crystal & space group & case & method & remark & result & observed \\
\hline
Cd$_{2}$Se$_{3}$Zn & I$\bar{4}$m2 & - & Stillinger-Weber (force field) & without LO-TO splitting & highest zone-center phonon 309 cm-1 & - \\
SrAl2Si2 & P-3m1 & - & PET-OMat-S (machine-learned potential) & - & volume 23 Å³/atom & - \\
Au$_{2}$FeO$_{4}$Sc & C2/m & +1% (001) biaxial strain & vdW-DF-cx & - & magnetic moment 0.0 μB/atom & - \\
ordered Hg$_{0.5}$Zn$_{0.5}$S & P3m1 & +2% (11$\bar{2}$0) biaxial strain & PBEsol & - & calculated band gap 0.2 eV & - \\
Sc2GaN3 & P-3m1 & +1.2% biaxial strain in the (0001) plane & PBEsol0 & - & calculated band gap 2.5 eV & - \\
Al$_{3}$As$_{3}$In$_{2}$P$_{2}$ & R3m & - & MACE-MPA-0 (machine-learned potential) & - & volume 24 Å³/atom & - \\
YScIn2N4 & Pmmm & - & TPSS & doubtful: it includes the strain energy of another functional's geometry & formation energy -0.8 eV/atom & - \\
YPdSn & F-43m & - & PBEsol & - & density of states within about 0.2 eV of the Fermi level 1.168 states/eV per atom; mean Fermi velocity 2.732 10⁵ m/s; shear modulus (Hill average) 28.98 GPa; Young's modulus (Hill average) 78.74 GPa; elastic constant C11 147.0 GPa; elastic constant C12 65.45 GPa & - \\
Bi5AsSe3Te3 & P3m1 & +1% biaxial strain in the (0001) plane & SevenNet-0+D3(BJ) (machine-learned potential) & - & volume 30 Å³/atom & - \\
F$_{6}$KMnRb$_{2}$ & I4/mmm & - & PBE+U & - & largest spin moment on one atom 3.810 μB & - \\
NiPdSi$_{2}$ & Pmn2$_{1}$ & -2.4% (010) biaxial strain & PET-OMAD-S (machine-learned potential) & - & energy relative to the unstrained cell 9.956 meV/atom; mean in-plane stress, positive in tension -5.129 GPa & - \\
ZrHf2MoSi8 & C222 & - & PBE & - & density 6.829 g/cm³; mean distance to the nearest neighbour 2.594 Å; lattice constant a 8.529 Å; lattice constant b 8.832 Å; lattice constant c 4.964 Å; mean distance from the Hf site to its 14 nearest neighbours 2.929 Å & - \\
SnSi2Ge3 & I-4m2 & - & GFN1-xTB (tight binding) & - & lowest optical phonon at the zone centre (negative if imaginary) 47.03 cm⁻¹ & - \\
N$_{4}$Nb$_{2}$TaZr & Cm & - & MACE-MPA-0 (machine-learned potential) & without LO-TO splitting & highest zone-center phonon 497 cm-1 & - \\
La2RuAlO6 & I4/m & - & r2SCAN & - & magnetic moment 0.1 μB/atom & - \\
HgNaP & P6$_{3}$mc & - & PBEsol & - & elastic constant C44 4.03 GPa; Poisson's ratio (Hill average) 0.329 & - \\
ordered Sc$_{0.5}$Al$_{0.5}$N & R$\bar{3}$m & - & LDA & - & volume 10 Å³/atom & - \\
Cu$_{5}$Ni$_{3}$Pt$_{2}$ & C2/m & uniaxial [100] strain of +3%, laterally clamped & PBE & - & energy relative to the unstrained cell 9.524 meV/atom; uniaxial stress, positive in tension 7.903 GPa & - \\
Li$_{2}$NbO$_{6}$Ta & Amm2 & - & PBEsol & - & calculated smallest direct gap 3.436 eV & - \\
HgPb$_{3}$S$_{4}$ & P3m1 & - & PBEsol & - & volume 31 Å³/atom & - \\
alpha-cristobalite germania & P4$_{1}$2$_{1}$2 & - & GW (G0W0@PBE) & - & calculated smallest direct gap 5.831 eV & GeO2 (rutile, P42/mnm): band gap = 4.6 eV \\
TiVO4 & I-4m2 & +0.75% biaxial strain in the (001) plane & LDA & - & magnetic moment 0.1 μB/atom & - \\
ClMn$_{2}$P & R$\bar{3}$m & external pressure of 4.5 GPa & PBE & - & largest spin moment on one atom 3.523 μB & - \\
BaMnSb$_{2}$ & I4/mmm & - & LDA & - & volume 28 Å³/atom & volume = 31.22 Å³/atom (diffraction) \\
MoSe$_{3}$TeW & P3m1 & uniaxial [1$\bar{1}$00] strain of -2.25% & LDA & - & volume 20 Å³/atom & - \\
HgO$_{6}$Sn$_{2}$Zn & R3 & -1.2% (0001) biaxial strain & PBEsol & - & electron effective mass 0.13 m_e & - \\
B$_{2}$Er$_{2}$Fe & P4$_{2}$/mnm & - & PBE & - & formation energy -0.1 eV/atom & - \\
ordered NiGe$_{0.5}$Si$_{0.5}$ & Pmn2$_{1}$ & +2% (001) biaxial strain & PBEsol & doubtful & energy relative to the unstrained cell 8.356 meV/atom & - \\
ordered Hf$_{0.75}$Zr$_{0.25}$C & Pm$\bar{3}$m & constrained to the Hf$_{3}$TaC$_{4}$ lattice & PBEsol & - & Poisson's ratio (Hill average) 0.218; longitudinal speed of sound in a polycrystal 6.935 km/s; transverse speed of sound in a polycrystal 4.166 km/s; elastic Debye temperature 602.1 K & - \\
Hf2CN & Pmmn & -1.6% biaxial strain in the (100) plane & PET-MAD-S 1.6 (machine-learned potential) & - & volume 12 Å³/atom & - \\
Pb$_{3}$SSe$_{2}$ & P$\bar{3}$m1 & - & CHGNet 0.3.0 (machine-learned potential) & without LO-TO splitting & highest zone-center phonon 133 cm-1 & - \\
LiS$_{2}$Sc & R$\bar{3}$m & ε$_{biax}$ = -3% in the (0001) plane, all other strains zero & PBE+D3(BJ)-ATM & - & lowest optical phonon at the zone centre (negative if imaginary) 219.4 cm⁻¹ & - \\